{"compound": "cubic PtRb2H6", "space_group": "Fm-3m", "method": "GW (G0W0@PBE)", "calculated smallest direct gap [eV]": 6.460}
{"compound": "SiGe", "space_group": "Imm2", "system": "-0.5% biaxial strain in the (010) plane", "method": "r²SCAN", "mean electron effective mass [m_e]": 0.26}
{"compound": "PbTiO3", "space_group": "Pm-3m", "system": "on the lattice of PbZrO3", "method": "GW (G0W0@PBE)", "calculated band gap [eV]": 2.38}
{"compound": "orthorhombic ZrCoKF7", "space_group": "Cmcm", "method": "PBE+U", "largest spin moment on one atom [μB]": 2.800}
{"compound": "cubic double perovskite NbYBa2O6", "system": "biaxial ε∥ = -0.5%, (111) plane", "method": "GGA-PBE", "lowest optical phonon at the zone centre (negative if imaginary) [cm⁻¹]": -92.98}
{"compound": "TaNb5As2P4", "space_group": "Imm2", "system": "+1% biaxial strain in the (001) plane, other dimensions held", "method": "GGA-PBEsol", "mean distance to the nearest neighbour [Å]": 2.547, "shortest distance from Nb to its first shell of neighbours [Å]": 2.524, "longest distance from Nb to its first shell of neighbours [Å]": 2.614}
{"compound": "hexagonal TiO2", "space_group": "P6222", "method": "GGA-PBE", "remark": "doubtful", "mean distance to the nearest neighbour [Å]": 1.822, "mean distance from the Ti site to its 4 nearest neighbours [Å]": 1.822}
{"compound": "BiSb3Se3Te3", "space_group": "R3m", "system": "+0.8% uniaxial strain along [100]", "method": "PBE+D3(BJ)", "volume [Å³/atom]": 29.4}
{"compound": "cubic Ta2LaCaO6", "space_group": "Fm-3m", "method": "r²SCAN", "density of states within about 0.2 eV of the Fermi level [states/eV per atom]": 0.331}
{"compound": "orthorhombic Ti2ScKO6", "space_group": "Amm2", "method": "SevenNet-0 (machine-learned potential)", "volume [Å³/atom]": 12.2}
{"compound": "monoclinic Cu3Fe3Se4", "space_group": "Cm", "method": "GGA-PBEsol", "formation energy [eV/atom]": 0.00}
{"compound": "rhombohedral Ga6InSb7", "space_group": "R3m", "system": "+2% strain applied along the [11-20] axis", "method": "PET-OMAD-S (machine-learned potential)", "volume [Å³/atom]": 29.6}
{"compound": "monoclinic In4SeS3", "space_group": "Pm", "method": "HSE06@PBE", "remark": "doubtful", "calculated band gap [eV]": 1.45}
{"compound": "Y2ScInN4", "space_group": "R3m", "system": "-3% biaxial strain in the (0001) plane", "method": "GGA-PBEsol", "remark": "without LO-TO splitting", "highest zone-center phonon frequency [cm-1]": 620}
{"compound": "orthorhombic TiZrO4", "space_group": "Cmmm", "method": "HSE06", "calculated band gap [eV]": 3.58, "lab value": "TiZrO4 (alloy, Pbcn): band gap = 3.65 eV (diffuse reflectance at room temperature)"}
{"compound": "monoclinic AuV4O10", "space_group": "C2/m", "method": "r²SCAN", "net magnetic moment [μB/atom]": 0.07}
{"compound": "tetragonal SnMgO2", "space_group": "P4mm", "method": "LDA", "calculated smallest direct gap [eV]": 1.886}
{"compound": "orthorhombic BiInCu6", "space_group": "Pmm2", "system": "biaxial ε∥ = +3%, (001) plane", "method": "GGA-PBE", "density of states within about 0.2 eV of the Fermi level [states/eV per atom]": 0.300, "energy relative to the unstrained cell [meV/atom]": 8.340, "mean in-plane stress, positive in tension [GPa]": 2.783}
{"compound": "orthorhombic Ni12PtFeMn2", "space_group": "Pmmm", "method": "LDA", "net magnetic moment [μB/atom]": 0.99}
{"compound": "GaAl4As5", "space_group": "Imm2", "system": "+0.5% uniaxial strain along [001]", "method": "r2SCAN+D3(BJ)", "calculated smallest direct gap [eV]": 1.838}
{"compound": "dhcp Pd", "method": "GFN1-xTB (tight binding)", "bulk modulus [GPa]": 148, "lab value": "Pd (Fm-3m): bulk modulus = 195 GPa"}
{"compound": "orthorhombic SnTeO4", "space_group": "Cmmm", "method": "TPSS", "hole mass (harmonic mean over directions) [m_e]": 0.608}
{"compound": "orthorhombic YLaO3", "system": "relaxed from Pnma", "method": "r²SCAN", "density [g/cm³]": 6.003, "mean distance to the nearest neighbour [Å]": 2.276, "lattice constant a [Å]": 6.087, "lattice constant b [Å]": 8.525, "lattice constant c [Å]": 5.881, "shortest distance from Y to another atom [Å]": 2.241, "lab value": "a = 5.89, b = 6.086, c = 8.511 Å (orthorhombic perovskite, Pbnm setting, on the paper's own axes)"}
{"compound": "cubic PbZrBa2O6", "space_group": "Fm-3m", "system": "biaxial ε∥ = +2%, (111) plane", "method": "GGA-PBEsol", "lowest optical phonon at the zone centre (negative if imaginary) [cm⁻¹]": -103.0, "mean electronic relative permittivity": 5.297, "long-wavelength refractive index (mean over directions)": 2.301, "birefringence (extraordinary less ordinary index)": -0.027}
{"compound": "hexagonal TaN", "space_group": "P-6m2", "system": "lattice parameters set to MoN values", "method": "PW91+SOC", "calculated band gap [eV]": 0.00, "lab value": "unstrained TaN (ε, hexagonal B35): band gap = 0 eV (a metal, no gap)"}
{"compound": "orthorhombic NbTi2CN2", "space_group": "Amm2", "system": "+1% biaxial (100) strain at constant perpendicular cell length", "method": "r²SCAN", "density of states within about 0.4 eV of the Fermi level [states/eV per atom]": 0.380, "energy relative to the unstrained cell [meV/atom]": 4.331, "mean in-plane stress, positive in tension [GPa]": 7.127}
{"compound": "WSeTe", "system": "2D sheet", "method": "HSE06@PBE", "calculated smallest direct gap [eV]": 1.844}
{"compound": "CdZn3O4", "space_group": "Amm2", "system": "+1% biaxial strain in the (001) plane", "method": "PET-OMAD-S (machine-learned potential)", "energy relative to the unstrained cell [meV/atom]": 0.651, "mean in-plane stress, positive in tension [GPa]": 0.806}
{"compound": "2H-InCuO2", "space_group": "P63/mmc", "method": "MACE-MPA-0 (machine-learned potential)", "volume [Å³/atom]": 14.4, "lab value": "InCuO2 (R-3m): volume = 13.60 Å³/atom (diffraction)"}
{"compound": "monoclinic VNbTiN3", "space_group": "C2/m", "method": "revTPSS", "calculated band gap [eV]": 0.00}
{"compound": "cubic ZnSe", "system": "+2.4% strain applied along the [110] axis", "method": "GGA-PBE", "volume [Å³/atom]": 23.7, "lab value": "unstrained ZnSe (F-43m): volume = 22.76 Å³/atom (diffraction)"}
{"compound": "tetragonal Ti2SnBaO6", "space_group": "I4mm", "method": "HSE06", "calculated band gap [eV]": 2.68}